Calculated properties

DFT-PBE gives SnIn3Pd2Au2 [Pmm2, No. 25] a density of 10.81 g/cm³, a mean distance to the nearest neighbour of 2.813 Å, a lattice constant a of 3.494 Å, a lattice constant b of 4.364 Å, a lattice constant c of 10.78 Å and a mean distance from Pd to its 9 nearest neighbours of 2.863 Å.

MACE-MPA-0 (machine-learned potential) gives NiCoRu [P3m1, No. 156] a shear modulus (Hill average) of 124.5 GPa, a Young's modulus (Hill average) of 315.9 GPa, an elastic constant C11 of 435.1 GPa, an elastic constant C12 of 163.2 GPa, an elastic constant C13 of 117.4 GPa and an elastic constant C33 of 394.6 GPa.

PET-OMat-S (machine-learned potential) predicts that CoFeB2 [Pmn21, No. 31] has a volume of 7.9 Å³/atom.

MACE-MPA-0 (machine-learned potential) predicts that Ni6MoCr [Pmm2, No. 25] ((1+1) SL) has a formation energy of -0.05 eV/atom.

WC gives RuMnO3 [R3c, No. 161] a formation energy of -1.36 eV/atom.

PBE+D3(BJ) gives ordered Zr0.5Ti0.5Se2 [P-3m1, No. 164] ((2+2) SL) a volume of 22.3 Å³/atom. Experimentally, Zr0.5Ti0.5Se2 (P2/m) has a volume of 23.13 Å³/atom (diffraction).

vdW-DF-cx predicts that ZrCl4 (zirconium(IV) chloride) [P2/c, No. 13] (remark: doubtful) has a mean electron effective mass of 3.11 m_e.

PET-MAD-S 1.6 (machine-learned potential) gives BaLi2Si [Pmmn, No. 59] a volume of 24.5 Å³/atom. In the lab, it shows a volume of 25.00 Å³/atom (diffraction).

PBE+D3(BJ) gives a sheet of NbS2 (niobium disulphide) (double layer, interlayer rotation 180°, S–S eclipsed across the interface) a work function of 6.10 eV.

DFT-PBE predicts that IrAg [P4/mmm, No. 123] ((1+1) SL) has a volume of 16.1 Å³/atom.

DFT-PBE predicts that Hf4CN [I-4m2, No. 119] has a density of states within about 0.4 eV of the Fermi level of 0.440 states/eV per atom.

PBE+D3(BJ) predicts that a sheet of PtO2 (two layers, turned 180°, O over O) has a lattice constant a of 3.139 Å, a mean distance to the nearest neighbour of 2.046 Å, a height between the outermost atoms of 6.753 Å and a spacing of the two layers' centres of 4.852 Å.

HSE06@PBE predicts that ordered Hf0.5Zr0.5SnS3Se [P3m1, No. 156] ((2+2) SL) has a calculated band gap of 1.21 eV.

PET-OMAD-S (machine-learned potential) predicts that MoVTi [Imma, No. 74] has a bulk modulus of 164 GPa.

PET-OMAD-S (machine-learned potential) predicts that Ga4Ba [I4/mmm, No. 139] has a volume of 21.8 Å³/atom. When it is measured, the volume is 22.48 Å³/atom (diffraction).

MACE-MPA-0 (machine-learned potential) predicts that V2NbHfTa2C4 [Pm, No. 6] ((1+1) SL) has a formation energy of -0.53 eV/atom.